Calculated properties

With PBEsol, we obtain for KSrP [R-3m, no. 166] a volume of 33.4 Å3/atom.
With MACE-MPA-0 (machine-learned potential), we obtain for dititanium nitride [P-3m1, no. 164] a volume of 12.4 Å3/atom. In experiments on Ti2N (I41/amd), the volume is 12.58 Å³/atom (diffraction).
With WC, we obtain for Ir7Cu [Fm-3m, no. 225] a volume of 13.9 Å3/atom.
With PBEsol, we obtain for MgLaCuP2 [P3m1, no. 156] (ε_biax = -2.4% in the (11-20) plane) a volume of 19.4 Å3/atom.
With TM, we obtain for ordered AlAs0.6Sb0.4 [Imm2, no. 44] (ε_biax = +1% in the (001) plane) a volume of 25.2 Å3/atom.
Calculations on Mg2Zn2SSe3 [P3m1] (+2% uniaxial strain along [11-20]) with r²SCAN yield a volume of 23.8 Å3/atom.
With r²SCAN, we obtain for HP-LaPdSn (uniaxial strain ε = +1.5% along [11-20]) a volume of 24.2 Å3/atom.
With HSE06, we obtain for Pb5C4Ge [I-4m2, no. 119] a volume of 20.8 Å3/atom.
With r²SCAN+D3(BJ), we obtain for CaMgBiI [R-3m] a volume of 34.1 Å3/atom.
With r²SCAN, we obtain for Zr2Cu4ZnAl [P-3m1, no. 164] a volume of 15.2 Å3/atom.
Calculations on half-Heusler HfPdSn [F-43m] (at 1.5 GPa) with BEEF-vdW yield a volume of 21.4 Å3/atom. Measurements on HfPdSn (F-43m) at ambient pressure find a volume of 20.83 Å³/atom (diffraction).
Calculations on Hg3Zn3SeS3Te2 [Cm, no. 8] with Stillinger-Weber (force field) yield a volume of 25.7 Å3/atom.
With EAM (force field), we obtain for Ta7Mo [Cmmm, no. 65] (ε_biax = -1.6% in the (010) plane) a volume of 17.4 Å3/atom.
Calculations on Sr4ZnS5 [I4/mmm, no. 139] with r²SCANh yield a volume of 25.6 Å3/atom.
Calculations on ordered Hf0.25Ti0.75Zn [I4/mmm, no. 139] with SevenNet-l3i5 (machine-learned potential) (remark: doubtful: it relaxed to a cell whose proportions differ from the given one's by over 8%) yield a volume of 16.3 Å3/atom.
With r²SCAN, we obtain for Li2CdSnS4 [I-42m] (+3% biaxial strain in the (001) plane) a volume of 23.0 Å3/atom. When unstrained Li2CdSnS4 (Pmn21) is measured, the volume is 22.48 Å³/atom (296 K, diffraction).
Calculations on Na2YBiO4 [P2/m, no. 10] (external pressure of 5 GPa) with LDA yield a volume of 13.0 Å3/atom.
With LDA, we obtain for SnSi3 [Imm2] a volume of 22.5 Å3/atom.
With MS1, we obtain for ordered GaAs0.5Sb0.5 [P3m1, no. 156] a volume of 26.0 Å3/atom.
Calculations on Ti3IrCuIn3 [P-6] with r²SCAN yield a volume of 17.6 Å3/atom.
Calculations on Cr2Ni3AuPd2 [Fmmm, no. 69] with PBEsol yield a volume of 12.9 Å3/atom.
With r²SCAN, we obtain for Nb2CuCS2 [P3m1] a volume of 14.7 Å3/atom.
With PET-OMAD-S (machine-learned potential), we obtain for LaPd2Al3 [P6/mmm, no. 191] a volume of 18.2 Å3/atom. Experiment gives LaPd2Al3 (P6/mmm) a volume of 18.51 Å³/atom (diffraction).
With BEEF-vdW, we obtain for Ti3ZnIn2 [P4/mmm, no. 123] a volume of 18.2 Å3/atom.